Calculated properties

According to LDA, tetragonal V₂LuLaO₈ in I4̄m2, #119 has a volume of 13.3 Å³ per atom.
According to vdW-DF-cx, rocksalt LiH has a volume of 8.3 Å³ per atom. Experiment gives it a volume of 8.16 Å³/atom (diffraction).
At the PBE level, monoclinic BiTlTeSe in C2/m, #12 shows a volume of 33.2 Å³ per atom.
At the r²SCAN+D3(BJ) level, B2NP in Cm (-1.5% uniaxial strain along [010]) shows a volume of 9.5 Å³ per atom.
At the PBE level, RuSe2 in Pa-3 shows a volume of 18.0 Å³ per atom. As measured, RuSe2 (Pa-3) has a volume of 17.42 Å³/atom (diffraction).
According to PBEsol, cubic ordered Na₀.₇₅Li₁.₂₅O in P4̄3m, #215 has a volume of 10.5 Å³ per atom.
According to r2SCAN, hexagonal Cu₂MoTi in P6̄m2, #187 has a volume of 13.9 Å³ per atom.
According to PET-OMAD-S+D3(BJ) (machine-learned potential), tetragonal ZnCd₂Se₃ in I4̄m2, #119 has a volume of 25.3 Å³ per atom.
According to r2SCAN, hexagonal ordered Ta₀.₅Nb₀.₅P in P6̄m2, #187 has a volume of 15.9 Å³ per atom.
According to GFN1-xTB (tight binding), rhombohedral GeC in R3̄m, #166 (-2.4% (0001) biaxial strain) has a volume of 12.4 Å³ per atom.
At the PBE level, tetragonal MoVC in I4̄m2, #119 shows a volume of 12.0 Å³ per atom.
At the PET-MAD-S 1.6 (machine-learned potential) level, rhombohedral CuBa₂O₂Cl in R3̄m, #166 shows a volume of 25.1 Å³ per atom. In the lab, it shows a volume of 24.99 Å³/atom (diffraction).
According to Stillinger-Weber (force field), zinc-blende CdTe in F-43m has a volume of 34.4 Å³ per atom. In the lab, CdTe (F-43m) shows a volume of 34.01 Å³/atom (diffraction).
At the PBE+D3(BJ) level, rhombohedral ordered Mg₀.₅Zn₀.₅O in R3̄m, #166 (+3% (0001) biaxial strain) shows a volume of 10.0 Å³ per atom.
According to PBE, B2 RuGa in Pm-3m has a volume of 13.9 Å³ per atom. Experimentally, it has a volume of 13.64 Å³/atom (diffraction).
At the PBEsol level, tetragonal CsO₂ shows a volume of 22.2 Å³ per atom. In experiments on CsO2 (I4/mmm), the volume is 24.55 Å³/atom (diffraction).
According to PBEsol, LaOCl in P4/nmm (at 3 GPa) has a volume of 18.2 Å³ per atom. Experimentally, LaOCl (P4/nmm) at ambient pressure has a volume of 19.46 Å³/atom (diffraction).
According to r2SCAN, fcc Tc has a volume of 14.3 Å³ per atom. When Tc (P63/mmc) is measured, the volume is 14.30 Å³/atom (diffraction).
At the PBEsol level, trigonal Be₂CaAs₂ in P3̄m1, #164 shows a volume of 17.3 Å³ per atom.
At the PBEsol level, NaCl-type RbBr shows a volume of 40.0 Å³ per atom. In experiments on RbBr (Fm-3m), the volume is 40.65 Å³/atom (diffraction).
At the SCAN level, delafossite InAgO₂ in R3̄m, #166 (external pressure of 4 GPa) shows a volume of 14.3 Å³ per atom. As measured, InAgO2 (R-3m) at ambient pressure has a volume of 14.63 Å³/atom (diffraction).
According to PBEsol, rocksalt NaBr (-1% (110) biaxial strain) has a volume of 25.8 Å³ per atom. Experiment gives unstrained NaBr (Fm-3m) a volume of 26.64 Å³/atom (diffraction).
According to TPSS, GaAlPSb in Pmm2 (-3.6% uniaxial strain along [010]) has a volume of 24.4 Å³ per atom.
According to PBE, tetragonal Al₂PtRh in P4/mmm, #123 has a volume of 14.2 Å³ per atom.